First-principles data

Calculations on Cu2Sc2STe3 in C2, monoclinic with DFT (r2SCAN) yield an a of 13.77 Å, a b-axis lattice constant of 4.427 Å, a lattice parameter c of 6.435 Å, a ρ_calc of 5.608 g cm⁻³, an avg. NN distance rNN of 2.462 Å and an angle between the a and c axes of the conventional cell of 107.5 deg.
With HLE16, we obtain for ordered Hf0.5Ti0.5O2 in P2/c, monoclinic a calculated electronic band gap of 2.7 eV. Measurements on Hf0.5Ti0.5O2 (orthorhombic, Pbcn) find an optical gap of 3.42 eV (nanostructure, nanocrystalline sputtered film, allowed indirect transition, optical transmission).
Calculations on Sc3GaO6 in P-3m1 with hybrid DFT (HSE06) yield a ρ_calc of 4.205 g cm⁻³, an avg. NN distance rNN of 2.050 Å, an a of 3.348 Å, a lattice parameter c of 12.23 Å and a ⟨d⟩ from the Ga site to its 6 NNs of 2.133 Å.
Calculations on IrRh3Cu in Cm, monoclinic with r2SCAN+D3(BJ) yield a cell volume per atom of 13 Å³ per atom.
Calculations on PoGa2S4 in I4/m, tetragonal with DFT-LDA yield a Debye temperature from elastic constants of 247.6 K.
Calculations on MgIrGa in I4mm with rSCAN yield a density of states N(E) averaged over approximately EF ± 0.2 eV of 0.362 states/eV per atom and a mean Fermi speed of 3.395 10⁵ m/s.
Calculations on NaLiAg2HfS4 in P-42m, tetragonal ((001)-plane biaxial strain: +2%, cell clamped out of plane) with GW (G0W0 from r2SCAN) yield a calculated minimum direct band gap of 3.811 eV.
With DFT (r2SCAN), we obtain for ZrTiZn in I4mm, tetragonal (lattice parameters set to ZrTiAg values) an avg. NN distance rNN of 2.875 Å and a ⟨d⟩ from the Zn site to its 12 NNs of 2.981 Å.
Calculations on W8Al3C in P422, tetragonal with MACE-MPA-0 (machine-learned potential) (remark: doubtful: the cell and its end members may not have kept one structure) yield a ΔH_mix relative to W2Al (I4/mcm) and W2C (I4/mcm) of 72.64 meV/atom.
Calculations on CdAlSiN3 in P21, monoclinic (under biaxial strain of -3% in the (100) plane) with DFT (PBEsol) yield a minimum optical phonon frequency ω_min at the Γ point (imaginary modes negative) of 114.5 cm^-1.
Calculations on Cd3S2Se in P63mc, hexagonal with DFT (r2SCAN) (remark: without LO-TO splitting) yield a highest phonon wavenumber at q = 0 (without LO–TO splitting) of 291 cm^-1.
With WC, we obtain for Rb2CdF2I2 in I4/mmm, tetragonal a conduction-band effective mass of 0.38 mₑ.
Calculations on BaCaSnBi in Pmmm, orthorhombic with BEEF-vdW yield a density of states N(E) averaged over approximately EF ± 0.4 eV of 0.550 states/eV per atom.
Calculations on Ag2HgSnS4 in I-42m, tetragonal with DFT (r2SCAN) yield a cell volume per atom of 25 Å³ per atom.
With DFT (PBEsol), we obtain for wurtzite CdS (remark: without LO-TO splitting) a highest phonon wavenumber at q = 0 (without LO–TO splitting) of 295 cm^-1. Experimentally, CdS (F-43m) has a highest zone-centre phonon of 246 cm⁻¹ (film, 4.1 nm, 100 K, in situ resonant Raman).
Calculations on Al2B2P3As in P3m1, trigonal (+1.5% shear deformation between [0001] and [11-20]) with DFT (r2SCAN) yield a minimum optical phonon frequency ω_min at the Γ point (imaginary modes negative) of 69.68 cm^-1.
Calculations on MoRu in Pm-3m, cubic with vdW-DF-cx yield a density of states N(E) averaged over approximately EF ± 0.2 eV of 2.216 states/eV per atom, a mean Fermi speed of 3.227 10⁵ m/s and a largest local spin magnetic moment μ_spin of 0.001 μ_B.
Calculations on VNbSiGe in Pmm2 with HSE03 yield a cell volume per atom of 15 Å³ per atom.
Calculations on LiAgSe in Cmme, orthorhombic with WC (remark: doubtful: it includes the strain energy of another functional's geometry) yield a formation energy per atom of -0.6 eV/atom.
Calculations on Mg4RhAg in P4/mmm, tetragonal (at 4.5 gigapascals) with HISS+SOC yield a density of states N(E) averaged over approximately EF ± 0.2 eV of 0.213 states/eV per atom.
With PBE0, we obtain for ordered Al0.25In0.75P in P-43m, cubic (-2% strain applied along the [111] axis) a calculated electronic band gap of 2.7 eV. As measured, Al0.25In0.75P (alloy, P63mc) has a band gap of 2.05 eV (nanostructure, 300 K, cathodoluminescence).
With DFT-LDA, we obtain for Ca2PdO4 in Cmmm, orthorhombic (remark: without LO-TO splitting) a highest phonon wavenumber at q = 0 (without LO–TO splitting) of 549 cm^-1.
With hybrid DFT (HSE06), we obtain for LuCoIrGe2 in I-4m2, tetragonal (under biaxial strain of -1.5% in the (001) plane) a cell volume per atom of 16 Å³ per atom.
Calculations on NaRb2TlF6 in R-3, rhombohedral (under biaxial strain of -1.5% in the (0001) plane) with PET-OMAD-S (machine-learned potential) yield a cell volume per atom of 17 Å³ per atom.